Computed values

monoclinic silver carbonate [P2₁/m], at 5 GPa by DFT (LDA) => calculated bandgap energy 0.60 eV; vs lab value: Ag2CO3 (monoclinic, P21/m) at ambient pressure: band gap 2.5 eV
monoclinic ZrVSe₂Te₂ [P2/m] by rVV10 => B0 35 GPa
tetragonal potassium phosphide KP₃ [I4/mcm], lattice parameters set to RbP₃ values by DFT-PBEsol (remark: doubtful) => relative permittivity εr (electronic contribution, averaged over directions) 5.863, mean long-wavelength refractive index 2.421
Mg2SiO4 [Fd-3m], +1.5% uniaxial strain along [111] by DFT (r2SCAN) => calculated minimum vertical band gap 5.863 eV; vs lab value: unstrained Mg2SiO4 (forsterite, Pnma): band gap 7.8 eV
tetragonal intermetallic ZrVSn [P4/nmm] by DFT-PBEsol => average volume per atom 19.0 Å3/atom
orthorhombic intermetallic WMo₂Cr [Imm2] by HSEsol+SOC => calculated bandgap energy 0.00 eV
trigonal Hg₃Be₃Se₄Te₂ [P3m1] by hybrid DFT (HSE06) => calculated minimum vertical band gap 0.375 eV, orientationally averaged effective hole mass (harmonic average) 0.249 m0
tetragonal Ga₃P₂Sb [I4̄m2], under biaxial strain of +2.4% in the (001) plane by hybrid DFT (HSE06) => calculated bandgap energy 1.14 eV; vs lab value: Ga3P2Sb (alloy, F-43m): band gap 1.7 eV (film, spectroscopic ellipsometry)
orthorhombic intermetallic Ag₃Pt₅ [Amm2] by DFT-PBEsol => average volume per atom 15.6 Å3/atom
tetragonal intermetallic ZnMnSn [P4/nmm] by PET-OMat-S (machine-learned potential) (remark: not the ground state) => elastic tensor component C44 31.30 GPa, ν_VRH 0.249, aggregate compressional wave velocity VP 3.910 km s⁻¹, polycrystalline shear wave velocity 2.261 km s⁻¹, Debye temperature from elastic constants 287.4 K
trigonal scandium oxide Sc₆O [P3̄1m], at 1.5 GPa by DFT-PBEsol => DOS near EF (about ±0.2 eV) 1.448 states/eV per atom
orthorhombic niobium tantalum tungsten silicide NbTaW₂Si₂ [Fmm2], lattice parameters set to HfTaW₂Si₂ values by DFT-PBEsol (remark: without LO-TO splitting) => ω_max(Γ) 445 cm^-1